Computed values

1. rhombohedral Ag2SiTeO6 (space group No. 146): HSE06 calculated smallest valence-to-conduction band gap at the same k-point 2.449 eV, orientationally averaged effective hole mass (harmonic average) 1.493 m_0
2. Li3Lu2ScSe6 (space group P-31m): TASK calculated smallest valence-to-conduction band gap at the same k-point 2.984 eV
3. Heusler SnMnCo2: PBEsol E_form -0.11 eV/atom; vs experiment: formation enthalpy = -62.41 kJ/mol (powder, 298 K, high-temperature direct synthesis calorimetry)
4. monoclinic SnPbBa2Se3S (space group No. 6), +1% strain applied along the [001] axis: PET-OMat-S (machine-learned potential) strain energy Es 0.266 meV atom⁻¹, σ (uniaxial, tension positive) 0.243 GPa
5. orthorhombic PtSrO3 (space group No. 63): DD-r2SCANH calculated smallest valence-to-conduction band gap at the same k-point 2.863 eV
6. orthorhombic MgSrBaAs2 (space group No. 36): r²SCAN lowest optical phonon frequency at Γ (imaginary shown as negative) 62.72 1/cm, lattice thermal conductivity at 300 K, averaged over x, y and z 2.341 W/(m K), orientation-averaged phonon thermal conductivity at 300 K for isotopically pure material 2.354 W/(m K)
7. rhombohedral HfCuO3 (space group No. 161): r²SCAN V/N 11.3 Å3/atom
8. wurtzite aluminum nitride: AFQMC cohesive energy Ec 5.851 eV/atom; vs experiment: cohesive energy = 5.8 eV per atom (hexagonal, atomization energy from thermochemical data at 298 K)